Simulation summary

Q: What does WC give for AlV₂Ti₃ in Cmmm, orthorhombic?
A: The calculated VBM–CBM gap is 0.00 eV.

Q: What does HISS give for tin on the indium site in BiIn₂Pd₈ in Cmmm, orthorhombic (1 of 6 replaced)?
A: The mean density of states in a window of roughly ±0.4 eV centred on EF is 0.186 states/eV per atom.

Task: estimate the PBEsol result for Ta2Ir2AlSb in I-42d.
Answer: bulk modulus B 199 GPa

Task: estimate the PBEsol result for a neutral interstitial boron atom in GaRh₇ in Fm3̄m, cubic (simulation box of 32 atoms) (remark: doubtful: the average over energy may be far from the value at the Fermi level itself, and can even change the other way).
Answer: mean density of states in a window of roughly ±0.4 eV centred on EF 1.001 states/eV per atom

Task: estimate the r2SCAN result for a (010)-oriented film of GaFeSc₄ (~12 Å thick, indexed on the ordered crystal's axes, outermost Sc replaced by Hf).
Answer: work function Φ 3.65 eV

Experiment gives AlCo2Ta (Fm-3m) an ordered moment of 0.75 μB (for Co).
Q: What does PBEsol give for L21 AlCo₂Ta?
A: The total magnetization of the cell is 15.39 μB and the maximum site-projected spin moment is 0.978 μB.

Q: What does SevenNet-l3i5 (machine-learned potential) give for a neutral missing hydrogen atom (site 1 of 2) in α-CaB₂H₈ in Fddd, orthorhombic (44-atom cell, chemical potentials of the pure elements)?
A: The ΔEf is 1.29 eV.

Q: What does PBEsol give for Pb substituting for Y (8-fold site) in Y5Si3 in P63/mcm (1 in 30)?
A: The substitution energy is 1.57 eV.

Task: estimate the PBEsol result for lead on the tin site in orthorhombic dicadmium stannate (1 of 4 replaced).
Answer: substitution energy 2.54 eV

As measured, BaRu2As2 (I4/mmm) has a = 4.152, c = 12.25 Å (ThCr2Si2-type tetragonal, 300 K, powder XRD).
Q: What does r2SCAN give for ThCr2Si2-type BaRu2As2 in I4/mmm?
A: The a-axis length is 4.165 Å, the c lattice constant is 12.40 Å, the crystallographic density Dx is 7.557 g/cc, the nearest-neighbor distance averaged over all atoms is 2.632 Å and the smallest interatomic separation is 2.418 Å.

Q: What does optB88-vdW give for lead on the sodium site (site 1 of 2) in TlNa₄I₅ in Immm, orthorhombic (1 of 12 replaced)?
A: The calculated largest energy gap near the Fermi level is 2.308 eV and the calculated HOMO-LUMO energy gap ΔEHL is 0.110 eV.

Task: estimate the SevenNet-0 (machine-learned potential) result for chlorine on the selenium site (site 1 of 8) in a sheet of Ti₂Hf₃Se₈Te₂ (1 of 16 replaced).
Answer: substitution energy -0.74 eV